Computed values

crystal, space group, system, method, remark, result, lab value
AsCu₃S₄, P4̄3m, -, HSE12, doubtful, calculated band gap 0.56 eV, AsCu3S4 (phase not stated): band gap 1.24 eV (298 K)
LuPd2Sn, Fm-3m, +1.5% shear strain between [001] and [110], PBEsol, -, "density of states within about 0.2 eV of the Fermi level 0.435 states/eV per atom; mean Fermi velocity 5.694 10⁵ m/s; Drude plasma energy (mean over directions) 4.753 eV; resistivity times mean free path, ρλ (mean over directions) 13.69 10⁻¹⁶ Ω m²; energy relative to the unstrained cell 0.577 meV/atom; shear stress 0.673 GPa", -
strontium molybdate, Cmcm, -, DD-PBE0, -, calculated smallest direct gap 6.680 eV, -
HP-bismuth oxide, -, "(0001) biaxial strain, ε = +1.6%", r2SCAN0+SOC, -, volume 16.5 Å³/atom, unstrained Bi2O3 (P-421c): volume 16.91 Å³/atom (diffraction)
Al₂Cu₃Y, P6/mmm, -, PET-OMat-S (machine-learned potential), -, bulk modulus 96 GPa, -
ZnPbAsSb, Cc, -, PET-MAD-S 1.6 (machine-learned potential), -, lowest optical phonon at the zone centre (negative if imaginary) 46.85 cm⁻¹, -
B₂CLaRh₂, I4/mmm, -, HSE06, -, volume 12.8 Å³/atom, -
Ag₃GaLa₂, Cm, -, r²SCAN, -, density 7.736 g/cm³; mean distance to the nearest neighbour 2.876 Å; lattice constant a 10.91 Å; lattice constant b 4.716 Å; lattice constant c 7.496 Å; β of the conventional cell 131.7 °, -
Ni₅Ta, Cmmm, "(001) biaxial strain, ε = -2.25%", PET-OMat-S (machine-learned potential), -, volume 11.6 Å³/atom, -
ordered GaSe₀.₅S₀.₅, P3m1, +1.5% [11̄00] uniaxial strain, HSE06+D3(BJ), -, "calculated smallest direct gap 2.051 eV; energy relative to the unstrained cell 1.618 meV/atom; uniaxial stress, positive in tension 1.555 GPa", -
Ta2WGe2Si4, C222, -, r2SCAN+SOC, -, density of states within about 0.2 eV of the Fermi level 0.204 states/eV per atom, -
CaK₂Te₄Zn₂, C2/m, fixed K₂CaCd₂Te₄ cell, HSE06, -, calculated band gap 2.09 eV, -
TiSSe, P-3m1, -, HSE06+D3(BJ), -, lowest optical phonon at the zone centre (negative if imaginary) 43.28 cm⁻¹, -
cubic BaFeO3, Pm-3m, +1.2% biaxial strain in the (111) plane, r²SCAN, -, volume 12.5 Å³/atom, "unstrained BaFeO3 (R3m): volume 13.08 Å³/atom (293 K, diffraction)"
AlBGa₂Sb₄, P4̄2m, -, HSE06, -, volume 26.0 Å³/atom, -
C₃NRu₂Ti₂, Cmmm, -, r²SCAN, -, density 7.139 g/cm³; mean distance to the nearest neighbour 2.027 Å; lattice constant a 6.135 Å; lattice constant b 8.600 Å; lattice constant c 3.068 Å; mean distance from the Ru site to its 6 nearest neighbours 2.172 Å, -
Fr2Mn2BrCl5, Amm2, +1.6% uniaxial strain along [100], HSE06, not the ground state, calculated band gap 4.34 eV, -
Br₄KPdRb, Pmmm, -, vdW-DF2, -, volume 37.3 Å³/atom, -
BaGe₂Rh₂, I4/mmm, fixed BaAg₂Ge₂ cell, HSE06, -, calculated band gap 0.00 eV, -
ordered In₀.₂₅Ga₀.₇₅Te₀.₇₅S₀.₂₅, P3m1, under 2 GPa pressure, HSE06+D3, -, calculated smallest direct gap 1.242 eV, -
Ba₂BiSb₂, Immm, -, PBEsol, -, lattice constant a 4.748 Å; lattice constant b 7.508 Å; lattice constant c 9.953 Å; density 6.806 g/cm³; mean distance to the nearest neighbour 3.300 Å, "a = 4.803, b = 7.688, c = 9.9 Å (293 K, diffraction, on the paper's own axes)"
AgAl₂MgPt₂Zr₃, Amm2, -, HSE06, -, calculated band gap 0.00 eV, -
Sr4P2ClBr, P2/m, -, r²SCAN, -, lowest optical phonon at the zone centre (negative if imaginary) 64.78 cm⁻¹; mean electronic relative permittivity 4.791; long-wavelength refractive index (mean over directions) 2.189, -
tungsten, -, -0.5% [111] uniaxial strain, PBEsol, -, "resistivity times mean free path, ρλ (in the basal plane) 7.850 10⁻¹⁶ Ω m²; resistivity times mean free path, ρλ (along c) 7.833 10⁻¹⁶ Ω m²; energy relative to the unstrained cell 0.421 meV/atom; uniaxial stress, positive in tension -1.881 GPa", -